crystal  symmetry  case  functional  remark  result  experiment
CuCr₂P₂N₅  Cmc2₁, #36  -  r²SCAN+rVV10  -  enthalpy of formation -0.44 eV per atom  -
GdAu₃O₆  R3̄, #148  -  DFT-r2SCAN  -  ρ 10.69 g/cm^3; atomisation energy per atom 4.15 eV per atom  -
CaCl₂ (calcium chloride)  P4₂/mnm, #136  -  DFT-r2SCAN  -  atomic volume 28.4 Å³/atom  CaCl2 (Pnnm): volume = 28.09 Å³/atom (diffraction)
ErOI  P4/ncc, #130  -  r²SCAN+rVV10  4f moments left out  net spin moment 0.00 μB per atom  -
K₂US₄  I4/mmm, #139  -  DFT-HSE06  -  theoretical VBM–CBM gap 1.32 eV  -
V(O₂)F₃  Cmcm, #63  -  BSE on r²SCAN  -  X-ray linear dichroism (XLD) at the oxygen K edge 11.72 Mb; BSE depth of the lowest-energy O K-edge XAS peak below the CBM 3.4 eV  -
Rb₂TiIr₂WO₁₂  Cm, #8  (101̄) surface plane  DFT-r2SCAN  may be polar  surface energy 0.74 J/m²  -
PbTh₂O₂  P3̄m1, #164  (011̄1) surface plane  DFT-r2SCAN  -  work function Φ 3.26 eV  -